First-principles data

[BEEF-vdW] ZnCd₆Se₇ in No. 160 (remark: doubtful: it includes the strain energy of another functional's geometry): formation energy per atom = -0.61 eV atom⁻¹
[mBEEF] Ir₂Zr₂Ca in No. 139, +3% biaxial strain in the (001) plane: DOS near EF (about ±0.2 eV) = 0.758 states/eV per atom, energy relative to the unstrained structure = 19.41 meV/atom, ⟨σ∥⟩ (tension positive) = 4.481 GPa
[DFT (r2SCAN)] Ga₄BAs₃Sb₂ in No. 8 (remark: without LO-TO splitting): top zone-centre optical mode = 576 1/cm
[HSE06+BSE] CaSrO₂ in No. 166, -4.5% biaxial strain in the (11-20) plane, other dimensions held: n_BSE(589 nm) = 2.038
[PBEsol+DMFT] VLiTe₂ in No. 194, +1% biaxial strain in the (0001) plane: highest long-lived on-site d-electron moment in the paramagnetic (PM) phase = 0.554 μB, largest instantaneous d-shell magnetic moment = 2.127 μB
[DFT (PBEsol)] In2GaAl3P6 in P-4m2: bulk modulus B0 = 80 GPa
[hybrid DFT (HSE06)] Na₈SF₆ in No. 148, on the lattice of Ag8SF6: lowest zone-center optical phonon frequency (negative if imaginary) = 61.77 1/cm
[DSH] AlB₄N₅ in No. 82, +4.5% biaxial strain in the (001) plane: calculated band gap = 5.26 eV
[HSE06+D3] HOF in No. 19, at 1 GPa: cell parameter a = 4.024 angstrom, unit-cell parameter b = 4.777 angstrom, length of lattice vector c = 5.815 angstrom, D_calc = 2.139 g/cc, mean distance to the closest neighbouring atom = 1.134 angstrom, minimum first-shell distance around O = 0.992 angstrom
[DFT (PBEsol)] germanium(IV) selenide (GeSe₂) in No. 122, on the lattice of GeS2: mean distance to the closest neighbouring atom = 2.352 angstrom, mean Se-site bond distance (CN = 2) = 2.352 angstrom
[PET-MAD-S 1.6 (machine-learned potential)] InNa₂I₃ in No. 71: VRH shear modulus G = 7.49 GPa, polycrystalline Young's modulus (Hill) = 19.58 GPa, Hill-averaged Poisson ratio = 0.306, longitudinal sound velocity vl (polycrystalline) = 2.541 km/s, transverse elastic wave velocity in the polycrystal = 1.343 km/s, θD^el = 135.3 K
[DFT (PBEsol)] Bi₂RbNaSe₄ in No. 5, on the lattice of NaRbBi2S4: lowest zone-center optical phonon frequency (negative if imaginary) = 24.87 1/cm
[DFT (r2SCAN)] Cu₂MgCa₃ in No. 123, +0.5% biaxial strain in the (100) plane: DOS near EF (about ±0.2 eV) = 0.790 states/eV per atom
[DFT (PBEsol)] In5P3Sb2 in R3m: lowest zone-center optical phonon frequency (negative if imaginary) = 25.94 1/cm
[hybrid DFT (HSE06)] Ge₇Si₉ in No. 160 (remark: doubtful: it includes the strain energy of another functional's geometry): formation energy per atom = 0.02 eV atom⁻¹
[MACE-MPA-0 (machine-learned potential)] Al₃TaTi₂ in No. 47: bulk modulus B0 = 146 GPa
[HSEsol] ScRbSbH in No. 156: calculated smallest direct gap = 2.439 eV
[DFT (LDA)] PbCdF₆ in No. 148 (remark: without LO-TO splitting): top zone-centre optical mode = 515 1/cm
[hybrid DFT (HSE06)] 2H-ScCuO2 in P63/mmc: calculated smallest direct gap = 3.741 eV [observed: ScCuO2 (3-layer polytype, R-3m): optical gap 3.88 eV (powder, UV-vis absorption spectra)]
[MACE-MPA-0 (machine-learned potential)] Co₂Cu₂Ti in No. 139 (remark: doubtful: the cell is unstable against strain in DFT): second-order elastic constant C11 = 135.8 GPa, second-order elastic constant C12 = 177.4 GPa, second-order elastic constant C13 = 133.3 GPa, second-order elastic constant C33 = 179.2 GPa, second-order elastic constant C44 = 79.73 GPa
[hybrid DFT (HSE06)] CuIrMo₂ in No. 69: volume per atom = 14.0 A^3/atom
[DFT (r2SCAN)] Ti₃Zr₃Ge₂P in No. 189 (remark: doubtful): phonon-induced electrical resistivity parallel to the basal plane at 300 K = 112.6 μΩ-cm, phonon contribution to the c-axis resistivity at 300 K = 18.44 μΩ-cm, λ = 0.106, mean free path le of conduction electrons at 300 K = 13.21 nm
[MACE-MPA-0 (machine-learned potential)] Ga₂B₄As₃Bi₃ in No. 156: lowest zone-center optical phonon frequency (negative if imaginary) = 33.08 1/cm
[r2SCAN+rVV10] GeBi₂Te₄ in No. 166, -3.6% uniaxial strain along [1-100], other dimensions held: mean distance to the closest neighbouring atom = 2.979 angstrom, minimum first-shell distance around Te = 2.937 angstrom, longest Te–X distance (X = first-shell neighbor) = 3.243 angstrom